Crystal & Space group & System & experiment & Method & Computed min. direct gap [eV] \\
\hline
Cu4SnSiS6 & #8 & -1.2% isotropic strain within the (001) plane & unstrained Cu2Sn0.5Si0.5S3 (alloy, Cc): band gap 1.4 eV & GW (G0W0@PBEsol) & 1.002 \\
CsYS2 & #194 & - & - & DD-RSH-CAM & 4.486 \\